| compound | symmetry | case | observed | theory | remark | result |
|---|---|---|---|---|---|---|
| Al$_4$NiPt$_3$ | No. 146 | [1-100] axis strained by +2%, remaining dimensions unchanged | - | PBEsol | doubtful | electronic density of states near the Fermi level (within about 0.2 eV) 0.200 states/eV per atom |
| TiSi$_2$O$_6$ | No. 21 | biaxial ε$_∥$ = +1.5%, (001) plane | - | r²SCAN | doubtful | directionally averaged hole effective mass (harmonic mean) 2.247 m0 |
| Be$_3$HgS$_4$ | No. 156 | - | - | HSE06@PBE | - | calculated band gap 2.0 eV |
| V$_2$Mo$_2$S$_5$Se$_3$ | No. 156 | - | - | PBE+D3(BJ) | - | a-axis lattice constant 3.194 Å; unit cell dimension c 24.25 Å; calculated density 5.358 g cm⁻³; mean NN distance 2.402 Å; shortest Mo–X distance (X in the first shell) 2.398 Å; longest Mo bond length in the first coordination shell 2.522 Å |
| AlInSb$_2$ | No. 115 | +1.5% biaxial strain parallel to (001), zero out-of-plane strain | - | PBEsol | - | E$_{strained}$ − E$_{unstrained}$ 4.595 meV per atom; average in-plane stress (tensile positive) 1.504 GPa |
| Sc2In3Al2N7 | R3m | +0.5% uniaxial strain along [0001] | - | r²SCAN | - | electron band mass 0.58 m0 |
| LiGaO2 | P4/mmm | - | LiGaO2 (Pna21): volume 10.75 Å³/atom (diffraction) | PBEsol | - | cell volume per atom 8 Å^3/atom |
| rhodium | - | - | volume 13.75 Å³/atom (diffraction) | PBE | - | cell volume per atom 14 Å^3/atom |
| SiGe$_2$N$_4$ | No. 11 | - | - | PBEsol | - | cell volume per atom 12 Å^3/atom |
| GaAgSeTe | No. 99 | - | - | LDA | - | cell volume per atom 21 Å^3/atom |
| ScBiO3 | Cc | - | - | r²SCAN+rVV10 | - | electron band mass 0.51 m0 |
| TiHf$_3$N$_4$ | No. 166 | - | - | LDA | - | electronic density of states near the Fermi level (within about 0.2 eV) 0.325 states/eV per atom |
| niobium dioxide | No. 141 | - | NbO2 (I41/a): density 5.9 g/cm³ (X-ray) | PBEsol | - | calculated density 5.948 g cm⁻³; mean NN distance 2.001 Å; a-axis lattice constant 4.002 Å; unit cell dimension c 8.708 Å; minimum nearest-neighbour distance for Nb 2.001 Å |
| AlNb$_2$C MAX phase | No. 194 | P = 3 GPa | - | r²SCAN | - | cell volume per atom 14 Å^3/atom |
| In$_5$P$_4$As | No. 82 | - | - | GFN1-xTB (tight binding) | - | cell volume per atom 27 Å^3/atom |
| rock-salt BaS | Fm-3m | - | volume 32.58 Å³/atom (diffraction) | MACE-MPA-0 (machine-learned potential) | - | cell volume per atom 34 Å^3/atom |
| HgZnSSe | No. 160 | -1% axial strain in the [11-20] direction | - | HSE06@PBE | - | calculated E$_g$ (direct) 1.201 eV |
| MoTaO$_4$ | No. 113 | - | - | PET-OMat-S (machine-learned potential) | doubtful: it relaxed to a cell whose proportions differ from the given one's by over 8% | G$_{VRH}$ 86.19 GPa; modulus of elasticity (Hill average) 226.7 GPa; C$_{11}$ 260.7 GPa; C$_{12}$ 184.5 GPa; C$_{13}$ 146.8 GPa; C$_{33}$ 367.9 GPa |
| MoWO$_6$ | No. 129 | P = 5 GPa | - | PBE | doubtful: the gap is so narrow that the bands may be inverted | electron band mass 0.23 m0 |
| Al$_2$InScN$_4$ | No. 6 | +3.6% axial strain in the [010] direction | - | PET-OMat-S (machine-learned potential) | - | cell volume per atom 13 Å^3/atom |
| AlSb | F-43m | -0.8% biaxial strain in the (001) plane | unstrained AlSb (zincblende, F-43m): smallest direct gap 2.3 eV (295 K, critical point E0, electroreflectance) | PBE0@PBE | - | calculated E$_g$ (direct) 2.919 eV |
| GeBi$_2$Sb$_2$Te$_7$ | No. 156 | - | - | PBE0@PBE | doubtful: the step to a band edge, which was taken from another method's bands, may not hold here | calculated E$_g$ (direct) 0.887 eV |
| NiMnCoFe | No. 47 | in the FeCoPdNi lattice | - | PBEsol | - | electronic density of states near the Fermi level (within about 0.2 eV) 1.651 states/eV per atom; degree of spin polarisation around E$_F$ -12.79 %; largest local spin magnetic moment μ$_{spin}$ 2.809 Bohr magnetons |
| ZrGeSiO$_6$ | No. 3 | - | - | PBEsol | - | ΔH$_f$ -2.4 eV per atom |
| CdHgSe2 | P-4m2 | at 4 GPa | - | LDA | - | a-axis lattice constant 4.197 Å; unit cell dimension c 5.903 Å; calculated density 7.521 g cm⁻³; mean NN distance 2.560 Å; shortest Cd–X distance (X in the first shell) 2.554 Å; longest Cd bond length in the first coordination shell 2.554 Å |
| SnSiGe2 | P-4m2 | +2.4% uniaxial strain along [001] | - | r²SCAN | without LO-TO splitting | ω$_{max}$(Γ) 381 cm-1 |
| GaPtLi$_2$ | No. 216 | - | - | PET-OMAD-S (machine-learned potential) | - | G$_{VRH}$ 32.79 GPa; modulus of elasticity (Hill average) 87.40 GPa; C$_{11}$ 104.2 GPa; C$_{12}$ 78.41 GPa; C$_{44}$ 60.03 GPa; Poisson's ratio (Voigt–Reuss–Hill average) 0.333 |
| Sn5Si | P-3m1 | - | - | PBEsol | - | bulk elastic modulus 45 GPa |
| Cd$_6$Se$_5$Te | No. 8 | +2.25% biaxial strain parallel to (010), zero out-of-plane strain | - | PBEsol | doubtful: the gap is so narrow that the bands may be crossed or inverted | calculated E$_g$ (direct) 0.140 eV |
| HfPbSr$_2$O$_6$ | No. 25 | - | - | MACE-MPA-0 (machine-learned potential) | - | ΔH$_f$ -2.6 eV per atom |
| SrH$_4$O$_3$ | No. 26 | biaxial ε$_∥$ = -1.6%, (100) plane | - | HSE06@PBE | - | calculated band gap 6.2 eV |
| As8Te9 | R-3m | -1.5% biaxial strain in the (0001) plane | - | PBE+D3(BJ) | - | a-axis lattice constant 3.966 Å; unit cell dimension c 96.48 Å; calculated density 6.624 g cm⁻³; mean NN distance 2.813 Å; shortest As–X distance (X in the first shell) 2.613 Å; longest As bond length in the first coordination shell 2.952 Å |